First-principles data

Nd2BiO2 [#139]
functional: SevenNet-0 (machine-learned potential)
V/N: 23 A^3/atom

Sc2PbSnO6 [#146], (0001) in-plane biaxial strain of +3%
functional: DFT-HSE06
V/N: 13 A^3/atom

Al5Ga [#65]
functional: PET-MAD-S 1.6 (machine-learned potential)
V/N: 16 A^3/atom

NaSr2AcTe3Se [Pm]
functional: MACE-MPA-0 (machine-learned potential)
V/N: 36 A^3/atom

Zr5MoSi4 [#83]
functional: DFT-HSE06
V/N: 18 A^3/atom

Na7SbO6 [#146]
functional: r2SCAN+D3(BJ)-ATM
V/N: 13 A^3/atom

CaGa3Al [#107], under 2 GPa pressure
functional: r2SCAN+D3(BJ)+SOC
V/N: 19 A^3/atom

L10 PtPd [#123]
functional: mBEEF
V/N: 15 A^3/atom

tellurium [#148], under 0.5 GPa pressure
functional: PET-OMAD-S (machine-learned potential)
V/N: 32 A^3/atom
expt.: Te (P3221) at ambient pressure: volume = 33.77 Å³/atom (diffraction)

SnGeSTe [#160]
functional: DFT-PBEsol
V/N: 25 A^3/atom

CdZn2S2Se [#21], (001) in-plane biaxial strain of +0.5%
functional: DFT-PBEsol
V/N: 20 A^3/atom

CsRb5Cl2Br4 [C2/m]
functional: MACE-MPA-0 (machine-learned potential)
V/N: 42 A^3/atom

Pb4GeSn3 [#35], +3.6% axial strain in the [001] direction
functional: PET-MAD-S 1.6 (machine-learned potential)
V/N: 37 A^3/atom

lithium zinc nitride [#216], -1% axial strain in the [111] direction
functional: DFT-PBEsol
V/N: 10 A^3/atom
expt.: unstrained LiZnN (F-43m): volume = 9.67 Å³/atom (diffraction)

KMgBiBr6 [#149]
functional: DFT-r2SCAN
V/N: 35 A^3/atom

PdPtZn10 [C2/m]
functional: r2SCAN+SOC
V/N: 14 A^3/atom

Y3ZnCu2 [#123]
functional: optB88-vdW
V/N: 21 A^3/atom

BaSrW2O8 [#82]
functional: DFT (LDA)
V/N: 15 A^3/atom

Bi2Te3-type diindium tritelluride
functional: DFT (LDA)
V/N: 29 A^3/atom
expt.: In2Te3 (F-43m): volume = 35.18 Å³/atom (diffraction)

Ga2Al2As3Sb [#35]
functional: DFT-PBEsol
V/N: 24 A^3/atom

In2GaN3 [#164]
functional: DFT-PBEsol
V/N: 12 A^3/atom

ScGaAl2N4 [#111], -4.5% axial strain in the [001] direction
functional: WC
V/N: 12 A^3/atom

1T-tantalum diselenide [#164], -1.6% axial strain in the [11-20] direction
functional: HSE06+D3(BJ)
V/N: 20 A^3/atom
expt.: unstrained TaSe2 (P63/mmc): volume = 21.75 Å³/atom (diffraction)

LaHfPt2Ge2 [#164]
functional: rev-vdW-DF2
V/N: 20 A^3/atom

LaHfNi2Ge2 [#164]
functional: HSEsol+SOC
V/N: 18 A^3/atom

In2Ga2STe3 [P3m1]
functional: rVV10
V/N: 32 A^3/atom

vanadium [#229]
functional: DFT-r2SCAN
V/N: 13 A^3/atom
expt.: volume = 13.72 Å³/atom (diffraction)

GaBr2I [#194], (11-20) in-plane biaxial strain of -0.5%
functional: DFT-PBEsol
V/N: 39 A^3/atom

Sr2PdH4 [#139]
functional: DFT-r2SCAN
V/N: 15 A^3/atom

3C-silicon carbide
functional: PET-MAD-S 1.6 (machine-learned potential)
V/N: 10 A^3/atom
expt.: volume = 10.35 Å³/atom (diffraction)

VPdGa2 [#123]
functional: DFT (LDA)
V/N: 14 A^3/atom

AlB2-type tantalum diboride [#191], -2% axial strain in the [11-20] direction
functional: DFT-r2SCAN
V/N: 9 A^3/atom
expt.: unstrained TaB2 (P6/mmm): volume = 8.90 Å³/atom (diffraction)